DFT results

- Ge1 Mg4 Pt2 Sn1 (P-6m2): DFT-LDA DOS near EF (about ±0.2 eV) 0.216 states/eV per atom
- antimonselite (Sb2Se3), (100) biaxial strain, ε∥ = -3%, ε⊥ = 0: PET-OMat-S+D3(BJ) (machine-learned potential) (remark: without LO-TO splitting) top zone-centre optical mode 213 cm-1 [measured: unstrained Sb2Se3 (orthorhombic Pbnm, Pnma): highest zone-centre phonon = 213.3 cm⁻¹ (single crystal, Raman spectroscopy)]
- CaInGeH (P3m1): hybrid DFT (HSE06) volume per atom 20.5 Å3/atom
- Lu2 Se7 Si2 (C2/m): DFT (PBEsol) min. optical phonon freq. at Γ (imag. as negative) -124.7 cm-1
- K1 Li1 Se4 Ta1 Tl1 (I222): PET-OMAD-S+D3(BJ) (machine-learned potential) Voigt–Reuss–Hill shear modulus 11.14 GPa, Hill-averaged Young's modulus 29.29 GPa, Poisson's ratio (Voigt–Reuss–Hill average) 0.315, isotropic aggregate VP 2.563 km s⁻¹, transverse sound velocity vt of the polycrystalline aggregate 1.333 km s⁻¹, elastic Debye temperature θD 152.4 K
- Li2 O1 (P4_2/mnm): HISS volume per atom 9.2 Å3/atom [measured: Li2 O1 (Fm-3m): volume = 8.22 Å³/atom (diffraction)]
- C2 N3 Ru2 W3 (P-6m2), cell parameters taken from Nb2W3C2N3: hybrid DFT (HSE06) DOS near EF (about ±0.2 eV) 0.487 states/eV per atom
- S3 Se1 W1 Zr1 (P3m1): rVV10 bulk elastic modulus 43 GPa